Crystal  Symmetry  System  experiment  Theory  Theoretical minimum vertical band gap [eV]
YSeH  P-6m2  (11-20) surface, 5.7 Å film  -  HSE06@PBE  2.028
tantala (Ta$_{2}$O$_{5}$)  Pmmn  (010) face, film thickness 13.0 Å  bulk Ta2O5 (Amm2): band gap = 4.0 eV (powder, diffuse reflectance)  DFT (PBE)  2.378